DFT results

| formula | symmetry | functional | remark | result | expt. |
|---|---|---|---|---|---|
| orthorhombic Zn₃SeS₂ | Cmc2₁, #36 | HSE06 hybrid DFT | - | calculated minimum vertical gap between the valence and conduction bands 3.09 eV; calculated Eg^SOC 3.03 eV | - |
| kyanite (Al2SiO5) | P-1 | HSE06 hybrid DFT | - | calculated minimum vertical gap between the valence and conduction bands 7.83 eV; crystal density 3.67 g/cm^3; decomposition energy (negative if stable) 12 meV/atom | band gap 9.4 eV (kyanite, 300 K, normal-incidence specular reflectance), density 3.675 g/cm³ (kyanite, X-ray density) |
| monoclinic BaPbLa₂Ga₂O₈ | P2₁, #4 | HSE06 hybrid DFT | - | calculated minimum vertical gap between the valence and conduction bands 5.07 eV; calculated Eg^SOC 4.60 eV | - |
| trigonal CaMg₂Sb₂ | P3̄m1, #164 | HSE06 hybrid DFT | - | calculated minimum vertical gap between the valence and conduction bands 2.06 eV | - |
| In3S4 | Cm | HSE06 hybrid DFT | - | calculated minimum vertical gap between the valence and conduction bands 2.20 eV | - |
| Rb3Ag2GaS4 | P21/c | HSE06 hybrid DFT | - | calculated minimum vertical gap between the valence and conduction bands 3.00 eV | - |
| triclinic Ca₄CrRhV₂O₁₂ | P1̄, #2 | r2SCAN+U | - | calculated minimum vertical gap between the valence and conduction bands 0.70 eV | - |
| triclinic BaTi₆O₁₃ | P1̄, #2 | HSE06 hybrid DFT | - | calculated minimum vertical gap between the valence and conduction bands 4.34 eV | - |
| orthorhombic CsGeSb | Pnma, #62 | HSE06 hybrid DFT | - | calculated minimum vertical gap between the valence and conduction bands 2.28 eV; calculated Eg^SOC 2.26 eV | - |
| orthorhombic Sr₂Bi₂O₅ | Pnma, #62 | HSE06 hybrid DFT | - | calculated minimum vertical gap between the valence and conduction bands 3.27 eV; calculated Eg^SOC 3.16 eV | - |
| tetragonal Rh₂TeO₆ | P4₂/mnm, #136 | HSE06 hybrid DFT | - | calculated minimum vertical gap between the valence and conduction bands 1.70 eV; calculated Eg^SOC 1.50 eV | - |
| beta-PtO₂ | - | HSE06 hybrid DFT | - | calculated minimum vertical gap between the valence and conduction bands 2.19 eV | - |
| rhombohedral SnGeO₃ | R3̄, #148 | HSE06 hybrid DFT | - | calculated minimum vertical gap between the valence and conduction bands 3.94 eV | - |
| orthorhombic PtI₂ | Cmce, #64 | HSEsol | - | calculated minimum vertical gap between the valence and conduction bands 0.52 eV; calculated Eg^SOC 0.46 eV; crystal density 7.14 g/cm^3; decomposition energy (negative if stable) 55 meV/atom | PtI2 (P21/c): density 7.65 g/cm³ |
| monoclinic Ca₂PdV₂O₈ | C2/m, #12 | HSE06 hybrid DFT | - | calculated minimum vertical gap between the valence and conduction bands 3.67 eV; calculated Eg^SOC 3.48 eV | - |
| rhombohedral Ru₁₆Ge₇Si₉ | R3, #146 | HSE06 hybrid DFT | - | calculated minimum vertical gap between the valence and conduction bands 0.73 eV | - |
| triclinic Si₃F₁₀ | P1̄, #2 | HSE06 hybrid DFT | - | calculated minimum vertical gap between the valence and conduction bands 2.94 eV; crystal density 1.87 g/cm^3; decomposition energy (negative if stable) 57 meV/atom | - |
| trigonal Mg₂TeSe | P3m1, #156 | HSE06 hybrid DFT | - | calculated minimum vertical gap between the valence and conduction bands 2.66 eV; calculated Eg^SOC 2.38 eV | - |
| hexagonal Cu₂O | P6₄22, #181 | HSE06 hybrid DFT | - | calculated minimum vertical gap between the valence and conduction bands 0.60 eV | Cu2O (cuprite, Pn-3m): band gap 2.2 eV |
| ZnCo2O4 | P4122 | HSE06 hybrid DFT | - | calculated minimum vertical gap between the valence and conduction bands 2.44 eV | ZnCo2O4 (Fd-3m): optical gap 2.26 eV (film, optical transmission) |
| monoclinic B₆O₇N₅H₁₁ | P2₁, #4 | HSE06+D3 | - | calculated minimum vertical gap between the valence and conduction bands 6.35 eV; crystal density 1.74 g/cm^3; decomposition energy (negative if stable) 71 meV/atom | - |
| TiSeO4 | Pna21 | HSE06 hybrid DFT | - | calculated minimum vertical gap between the valence and conduction bands 3.90 eV | - |
| monoclinic (NO)₂(B₂F₇)(BF₄) | C2, #5 | HSE06 hybrid DFT | - | calculated minimum vertical gap between the valence and conduction bands 5.09 eV | - |
| Sc3TaO7 | C2/m | HSE06 hybrid DFT | - | calculated minimum vertical gap between the valence and conduction bands 4.75 eV | - |
| BeAl2GeN4 | I-42m | HSE06 hybrid DFT | - | calculated minimum vertical gap between the valence and conduction bands 4.52 eV; calculated Eg^SOC 4.51 eV | - |
| rhombohedral KPrCdS₃ | R3m, #160 | HSE06 hybrid DFT | 4f levels left out | calculated minimum vertical gap between the valence and conduction bands 3.07 eV; calculated Eg^SOC 3.04 eV | - |
| trigonal B₂₂P₃S₄ | P3̄m1, #164 | HSE06 hybrid DFT | - | calculated minimum vertical gap between the valence and conduction bands 4.01 eV | - |
| tetragonal Ir₃AlSi₃ | P4₁2₁2, #92 | HSE06 hybrid DFT | - | calculated minimum vertical gap between the valence and conduction bands 0.78 eV | - |
| cubic K₈Ni₃H₁₂Br₂ | Pm3̄m, #221 | HSE06 hybrid DFT | - | calculated minimum vertical gap between the valence and conduction bands 3.64 eV | - |
| Dy3BiO3 | P-1 | HSE06 hybrid DFT | 4f levels left out | calculated minimum vertical gap between the valence and conduction bands 0.56 eV | - |
| orthorhombic BaLaScZrO₆ | Pmc2₁, #26 | HSE06 hybrid DFT | - | calculated minimum vertical gap between the valence and conduction bands 5.13 eV; calculated Eg^SOC 5.11 eV | - |
| monoclinic HfZr₂TiO₈ | P2₁, #4 | HSE06 hybrid DFT | - | calculated minimum vertical gap between the valence and conduction bands 4.09 eV | - |